First-principles data

manganese rhenium oxide (MnRe2O8) (space group P-3m1), (0001)-plane biaxial strain: +1%; r2SCAN+rVV10 (remark: not the ground state); lattice constant a: 5.882 Å; c: 5.726 Å; crystallographic density Dx: 5.375 g/cm3; mean nearest-neighbor separation: 1.760 Å; minimum distance from Mn to its nearest neighbors: 2.105 Å; longest Mn bond length in the first coordination shell: 2.105 Å; vs experimental value: unstrained MnRe2O8 (phase not stated): density = 5.12 g/cm³; unstrained MnRe2O8 (trigonal, P-3m1): a = 5.869, c = 6.076 Å
Co3Sn2AgIn2 intermetallic (space group R3m); r2SCAN meta-GGA; net spin moment: 0.40 μ_B/atom
FePtPdNi5 intermetallic (space group P4/mmm); TM; volume: 11.8 Å³ per atom
Zn2Gd intermetallic (space group Fd-3m), ε_[110] = -1%, uniaxial; PET-OMat-S (machine-learned potential); E_strain: 0.550 meV per atom; uniaxial stress σ (positive in tension): -0.898 GPa
titanium cobalt iridium silicide (Ti3CoIr2Si3) (space group P3m1); MACE-MPA-0 (machine-learned potential); volume: 16.2 Å³ per atom
chromium vanadium niobium nitride (CrV2NbN4) (space group I-4m2); r2SCAN meta-GGA; formation energy from the elements: -1.09 eV atom⁻¹
MnPtNiSn intermetallic (space group F-43m), pressure: 4 GPa; r2SCAN meta-GGA; net spin moment: 1.08 μ_B/atom
barium titanium phosphide (BaTiP2) (space group R-3m); SCAN+rVV10; density of electronic states g(E) within roughly 0.2 eV on either side of the Fermi level: 0.220 states/eV per atom; Fermi-surface average of vF: 4.986 10⁵ m/s
C6H6Br2N2O (space group P-1); HSE06+D3; computed Eg: 3.97 eV
Mn5FeCo4 intermetallic (space group P4/mmm); SOGGA; net spin moment: 1.89 μ_B/atom
InAl3Sb3As (space group P3m1); HSE06 hybrid DFT; computed minimum direct energy gap: 0.333 eV
PdPtNi4B2 (space group Amm2), +0.8% biaxial strain in the (001) plane; PET-OMat-S (machine-learned potential); E_strain: 0.856 meV per atom; ⟨σ∥⟩ (tension positive): 1.664 GPa
barium cadmium oxide (BaCdO2) (space group P4/nmm); DFT (PBEsol); median optical transition energy E_med: 6.429 eV
RuCo2GeSi2 (space group Amm2), ε_[001] = -1%, uniaxial; DFT (PBEsol); spin polarization near EF: -27.31 %; largest local magnetic moment (spin contribution): 0.663 Bohr magnetons; E_strain: 0.713 meV per atom; uniaxial stress σ (positive in tension): -1.628 GPa
TaNbW2Ru4Co8 (space group I4mm); OFR2; density of electronic states g(E) within roughly 0.4 eV on either side of the Fermi level: 0.875 states/eV per atom
FePt6Ni intermetallic (space group P4/mmm); SCAN; density of electronic states g(E) within roughly 0.2 eV on either side of the Fermi level: 0.811 states/eV per atom; largest local magnetic moment (spin contribution): 3.486 Bohr magnetons
A15 V3Ir, (110)-plane biaxial strain: -1.2%; r2SCAN meta-GGA; E_strain: 5.889 meV per atom; ⟨σ∥⟩ (tension positive): -5.718 GPa
Cd6S2SeTe3 (space group P3m1), (10-10)-plane biaxial strain: -2.4%; HSE06 hybrid DFT; c: 21.25 Å; crystallographic density Dx: 5.526 g/cm3; mean nearest-neighbor separation: 2.642 Å; minimum distance from Te to its nearest neighbors: 2.766 Å; longest Te bond length in the first coordination shell: 2.803 Å; out-of-plane strain ε⊥ for the (10-10) orientation: 2.463 %
Ta2NbSbO10 (space group Pm), (010)-plane biaxial strain: +3%; DFT (PBEsol); computed minimum direct energy gap: 2.113 eV
V6Cu3Ag intermetallic (space group Amm2), (100)-plane biaxial strain: +2%; r2SCAN meta-GGA; volume: 13.5 Å³ per atom
MnSeSN3Cl2 (space group P-1); rev-vdW-DF2; net spin moment: 0.25 μ_B/atom
kesterite Cu2ZnGeS4 (space group I-4); PET-OMat-S (machine-learned potential); volume: 19.0 Å³ per atom
MgTaOs2 intermetallic (space group P4/mmm); PBEsol+SOC; Debye temperature from elastic wave velocities: 349.0 K
MgTaRh2 intermetallic (space group Fm-3m); BLYP; computed Eg: 0.00 eV
Li3La3Pd2PtSi3 (space group Imm2); PET-OMAD-S (machine-learned potential); formation energy from the elements: -0.64 eV atom⁻¹
FePd4Au intermetallic (space group Pmmm), parallel spin configuration; DFT (PBEsol); lattice constant a: 2.761 Å; b lattice parameter: 3.810 Å; c: 8.310 Å; crystallographic density Dx: 12.89 g/cm3; mean nearest-neighbor separation: 2.670 Å
scandium indium sulfide (ScInS2) (space group P63/mmc); r2SCAN meta-GGA; formation energy from the elements: -1.54 eV atom⁻¹
vanadium tantalum selenide (VTa2Se4) (space group C2/m); BEEF-vdW; computed Eg: 0.00 eV
hafnium aluminum nitride (Hf7AlN2) (space group Fm-3m), fixed Ti7AlN2 cell; PET-MAD-S 1.6 (machine-learned potential); incompressibility: 338 GPa
B2 RuAl, (110)-plane biaxial strain: -0.8%; DFT-LDA; density of electronic states g(E) within roughly 0.2 eV on either side of the Fermi level: 0.740 states/eV per atom; Fermi-surface average of vF: 5.890 10⁵ m/s; E_strain: 2.415 meV per atom; ⟨σ∥⟩ (tension positive): -3.719 GPa
beta-SnSe, (001)-plane biaxial strain: +1.5%; r2SCAN meta-GGA; hole eff. mass (directional harmonic avg.): 0.106 m0; vs experimental value: unstrained SnSe (orthorhombic Pnma (layered, black-phosphorus-like)): hole mass = 0.2 m_e (Shubnikov-de Haas oscillations)
MnAl12 (space group Im-3), -0.75% biaxial strain in the (001) plane; DFT (PBEsol); density of electronic states g(E) within roughly 0.4 eV on either side of the Fermi level: 0.292 states/eV per atom; E_strain: 1.215 meV per atom; ⟨σ∥⟩ (tension positive): -1.666 GPa